DFT results

Sn2GeSSe5, sheet by revPBE+D3(BJ) (remark: doubtful) -> electron affinity 5.3 eV
ZnSiN2 [R3m], Cu substituting for Zn, 1 in 7 by PBE+D3(BJ) (remark: doubtful) -> net magnetic moment of the simulation cell (spin only) 0.999 Bohr magnetons, largest local magnetic moment (spin contribution) 0.320 Bohr magnetons
rock-salt ZrN, P_N, 1 in 16 by PET-OMat-S (machine-learned potential) -> substitution energy 2.9 eV
In3P2As(11-20) surface [No. 156], 4.2 Å film by LDA -> theoretical E_g 1.6 eV
GeSiO4 [P21/c], (010) surface, 6.5 Å film by HSE06@PBE -> electron affinity 5.0 eV
diamond cubic Si(0 0 1) surface, 21.8 Å film, hydrogen-capped by r²SCAN -> electron affinity 3.9 eV
GaAl3P3As [No. 8] by GGA-PBEsol -> a 6.751 Å, b lattice parameter 3.900 Å, lattice parameter c 12.94 Å, ρ_calc 3.153 g/cm³, avg. NN distance r_NN 2.374 Å, mean Ga–neighbor distance (4 nearest neighbors) 2.375 Å
BN [No. 187], neutral V_B (site 1 of 2), 36-atom cell, B-rich by LDA (remark: doubtful: it includes the strain energy of another functional's geometry) -> defect formation energy 10.4 eV
AsP [R3m], (11-20) surface, 9.1 Å film by revTPSS -> valence band maximum below the vacuum level 5.0 eV
Zr2TiNiSi4 [No. 6], Ga_Si (10-fold site), 6.25% Ga by GGA-PBEsol -> a 5.076 Å, b lattice parameter 3.691 Å, lattice parameter c 6.805 Å, ⟨d⟩ from the doped site to its 10 NNs 2.647 Å, volumetric strain based on volume per atom 0.528 %
TiSnSe4 [No. 156], neutral V_Se (site 2 of 4), 24-atom cell, from the pure elements by LDA (remark: doubtful: it includes the strain energy of another functional's geometry) -> defect formation energy 1.2 eV
2H-TaS2, 2D sheet, 1 layer by PBE+D3(BJ) -> energy of cleavage 0.5 J/m²
Cu2ZrP2 [No. 164] by MS2 -> theoretical E_g 0.0 eV
vacancy-ordered double perovskite Cs2GeCl6 [No. 225] by GGA-PBE -> a 10.58 Å; vs observed: a = 10.21 Å
quartz (SiO2) [No. 152], (0001) surface plane, 7.3 Å film by GGA-PBEsol -> γ_surf 2.4 J/m²; vs observed: SiO2 (quartz, P3121): mean surface energy = 0.78 J/m² (powder)
Pb3Se2Te(0 0 1) surface [No. 71], 19.8 Å film by GGA-PBEsol -> electron affinity 4.2 eV
GeSi2 [No. 12], Ga_Ge, 12.5% Ga by GGA-PBE -> a 13.07 Å, b lattice parameter 3.933 Å, lattice parameter c 5.565 Å, ⟨d⟩ from the doped site to its 4 NNs 2.444 Å, volumetric strain based on volume per atom 0.185 %
Sc3RuC4(1 0 0) surface [No. 71], 8.2 Å film by r²SCAN -> γ_surf 2.3 J/m²
anti-CdI2-type Ti2O(10-10) surface, 7.7 Å film by PET-OMat-S (machine-learned potential) -> γ_surf 2.1 J/m²
Ga2Al2As3Sb(11-20) surface [No. 160], 4.1 Å film by GGA-PBEsol -> valence band maximum below the vacuum level 5.3 eV
Ba2SrCaTi4O12 [No. 139] by GGA-PBE (remark: doubtful: it includes the strain energy of another functional's geometry) -> formation energy per atom -3.1 eV/atom
ScCu3In2O6(0 1 0) surface [No. 12], 9.8 Å film by HSE -> valence band maximum below the vacuum level 4.9 eV
NaAg3Li4S4 [No. 215], Pb_Li (site 1 of 2), 12.5% Pb by GGA-PBE -> a 6.203 Å, ⟨d⟩ from the doped site to its 4 NNs 2.851 Å, volumetric strain based on volume per atom 7.530 %
Ba4SeS7 [No. 1] by LDA -> mean nearest-neighbor distance d_NN(S) 2.139 Å
In3P2Sb(0 1 0) surface [No. 44], 12.9 Å film by HSE -> theoretical E_g 1.1 eV
Ga2Al3As5 [No. 8] by GGA-PBEsol (remark: doubtful: it relaxed to a cell whose proportions differ from the given one's by over 8%) -> formation energy per atom -0.4 eV/atom
ZrSiC2 [R3m] by PET-MAD-S 1.6 (machine-learned potential) (remark: doubtful: the cell is unstable against strain in DFT) -> shear modulus (VRH average) 61.26 GPa, Young's modulus (Voigt–Reuss–Hill average) 162.6 GPa, C11 272.6 GPa, C12 75.04 GPa, C13 97.10 GPa, C33 341.5 GPa
cubic perovskite BaSnO3 by vdW-DF2 -> bulk modulus B_0 103 GPa; vs observed: bulk modulus = 178 GPa (cubic perovskite, powder, high-pressure x-ray diffraction)
InAlPAs(11-20) surface [No. 156], 6.1 Å film by HSE06@PBE -> electron affinity 4.3 eV
CaMn2Ge2 [No. 139] by GGA-PBE -> magnetization M 0.9 μB/atom
AuCd [P-6m2] by GGA-PBEsol -> a 3.018 Å, lattice parameter c 4.638 Å, ρ_calc 14.05 g/cm³, avg. NN distance r_NN 2.901 Å, min. internuclear distance 2.901 Å; vs observed: AuCd (trigonal, P31m): density = 14.02 g/cm³ (298 K, X-ray density, X-ray diffraction)
T2-MgAl2C2, Ag_Mg, 1 in 9 by r²SCAN (remark: doubtful) -> net magnetic moment of the simulation cell (spin only) 0.995 Bohr magnetons, largest local magnetic moment (spin contribution) 0.159 Bohr magnetons